Calculated properties

Calculations on Ge11Si (space group #156) with MACE-MPA-0 (machine-learned potential) yield a volume per atom of 23.1 Å^3/atom.

With PET-MAD-S 1.6 (machine-learned potential), we obtain for VNbSi2 (space group #71) a volume per atom of 14.4 Å^3/atom.

Calculations on GaBSF4 (space group F-43m) with SevenNet-0 (machine-learned potential) yield a volume per atom of 13.4 Å^3/atom.

With MEAM (force field), we obtain for FeCo3 (space group #12) a volume per atom of 11.3 Å^3/atom.

With DFT (PBE), we obtain for Pd4ZrSc (space group #216) a volume per atom of 17.5 Å^3/atom.

Calculations on Sr2HfSnO6 (space group P4/m) (at 12 GPa) with CHGNet 0.3.0+D3(BJ) (machine-learned potential) yield a volume per atom of 12.7 Å^3/atom.

Calculations on NaYF4 (sodium yttrium fluoride) (space group #166) (external pressure of 2.5 GPa) with DFT (LDA) yield a volume per atom of 12.4 Å^3/atom.

With SevenNet-l3i5 (machine-learned potential), we obtain for VMoN2 (space group P-3m1) (+1% uniaxial strain along [0001]) a volume per atom of 9.5 Å^3/atom.

With MACE-MPA-0+D3(BJ) (machine-learned potential), we obtain for SnSiO4 (space group #3) a volume per atom of 14.0 Å^3/atom.

Calculations on AgInPt3O8 (space group R3m) with MACE-MPA-0+D3(BJ) (machine-learned potential) yield a volume per atom of 12.9 Å^3/atom.

Calculations on V3HfO8 (space group #47) (ε_biax = +3% in the (001) plane) with MACE-MPA-0 (machine-learned potential) yield a volume per atom of 11.5 Å^3/atom.

Calculations on Fe2BiScO6 (space group #146) with PET-OMat-S (machine-learned potential) yield a volume per atom of 12.1 Å^3/atom.

Calculations on Ga3N2P (space group #156) with MACE-MPA-0 (machine-learned potential) yield a volume per atom of 14.3 Å^3/atom.

Calculations on Al2Ga2N3As (space group #160) with DFT (PBE) yield a volume per atom of 13.5 Å^3/atom.

With DFT (PBE), we obtain for Ti3ZrN4 (space group #12) (ε_biax = +2% in the (010) plane) a volume per atom of 10.6 Å^3/atom.

Calculations on BaGaGeH (space group P3m1) with DFT (PBEsol) yield a volume per atom of 20.7 Å^3/atom.

With DFT (PBE), we obtain for GeSi4C5 (space group I-4m2) a volume per atom of 10.8 Å^3/atom.

Calculations on Ga3PAs2 (space group #8) (-1.2% [001] uniaxial strain) with DFT (PBE) yield a volume per atom of 22.6 Å^3/atom.

With MEAM (force field), we obtain for CoPd (space group R-3m) (+2.25% uniaxial strain along [0001]) a volume per atom of 13.2 Å^3/atom.

With DFT (PBEsol), we obtain for Zn2STe (space group P3m1) (-0.75% biaxial strain in the (11-20) plane) a volume per atom of 23.3 Å^3/atom.

Calculations on Mn4Na4PAs3 (space group #25) (non-spin-polarized) with DFT (PBEsol) yield a volume per atom of 16.8 Å^3/atom.

With MACE-MPA-0 (machine-learned potential), we obtain for alpha-molybdenum diboride (space group #191) a volume per atom of 8.8 Å^3/atom. Measurements on MoB2 (P6/mmm) find a volume of 8.36 Å³/atom (diffraction).

Calculations on AgPt (space group #187) with DFT (r2SCAN) yield a volume per atom of 16.1 Å^3/atom.

Calculations on mullite-type Ga2Fe2Bi2O9 with PBE+U yield a volume per atom of 13.9 Å^3/atom. When it is measured, the volume is 13.39 Å³/atom (diffraction).